When Bi$_{2}$CaLi$_{2}$Na$_{2}$ in R-3m, No. 166 is calculated with DFT-PBEsol (remark: without LO-TO splitting), the highest zone-center phonon is 337 cm⁻¹.
We ran DFT (r2SCAN) on GaO$_{4}$V in I4$_{1}$/amd, No. 141 and found that its formation energy is -2.2 eV per atom.
When C6H6N4O2 in P-1 is calculated with HSE06+D3, the volume is 9 Å³ per atom. Measurements on it find a volume of 9.31 Å³/atom (153 K, diffraction).
When AlBiMg$_{2}$O$_{6}$ in R3, No. 146 (+1.6% biaxial strain in the (0001) plane) is calculated with DFT-PBEsol, the volume is 11 Å³ per atom.
We ran PET-OMat-S (machine-learned potential) on triclinic FeCoCl$_3$I in P1, No. 1 and found that its shear modulus (Hill average) is 3.81 GPa, its Young's modulus (Hill average) is 9.23 GPa, its Poisson's ratio (Hill average) is 0.211, its longitudinal speed of sound in a polycrystal is 1.882 km/s, its transverse speed of sound in a polycrystal is 1.139 km/s and its elastic Debye temperature is 117.1 K.
When Ag$_{2}$Nb$_{3}$ in P6$_{3}$/mmc, No. 194 is calculated with hybrid DFT (HSE06), the density of states within about 0.2 eV of the Fermi level is 0.549 states/eV per atom.
When F$_{6}$HgMn in C2/m, No. 12 is calculated with DFT (LDA) (remark: doubtful), the hole mass (harmonic mean over directions) is 3.709 m_e.
When CSe$_{2}$ in P-3m1, No. 164 is calculated with hybrid DFT (HSE06) (remark: doubtful: it includes the strain energy of another functional's geometry), the energy relative to the P42/mnm structure is 877.7 meV/atom.
We ran DFT (r2SCAN) on HfAlGe in Cmcm (+0.75% biaxial strain in the (001) plane) and found that its longest distance from Hf to its first shell of neighbours is 3.319 Å and its strain normal to the (001) plane is -0.672 %.
We ran HSE12 on MgMnF6 in Fm-3m (spins up-up-down-down) and found that its calculated band gap is 5.9 eV.
When β-Br$_{3}$CsPb (-1% uniaxial strain along [100]) is calculated with PET-MAD-S 1.6 (machine-learned potential), the volume is 41 Å³ per atom. As measured, unstrained Br3CsPb (Pnma) has a volume of 39.66 Å³/atom (293 K, diffraction).
We ran B3LYP on BeHgGe2P4 in Ama2 and found that its calculated band gap is 1.0 eV.
When Pd5Ni4 in C2/m is calculated with DFT-PBEsol, the density is 11.01 g/cm³, the mean distance to the nearest neighbour is 2.591 Å, the lattice constant a is 8.343 Å, the lattice constant b is 3.692 Å, the lattice constant c is 7.917 Å and the β of the conventional cell is 108.4 °.
We ran CHGNet 0.3.0 (machine-learned potential) on AgGaTe2 in I-42d (+1% uniaxial strain along [110]) (remark: doubtful: it relaxed to a cell whose proportions differ from the given one's by over 8%) and found that its volume is 31 Å³ per atom. Experiment gives unstrained AgGaTe2 (I-42d) a volume of 29.51 Å³/atom (diffraction).
We ran DFT (r2SCAN) on WNi3 in Pm-3n and found that its formation energy is 0.0 eV per atom.
When BaIn$_{4}$IrRh$_{2}$ in R-3m, No. 166 is calculated with PET-OMAD-S (machine-learned potential), the formation energy is -0.3 eV per atom.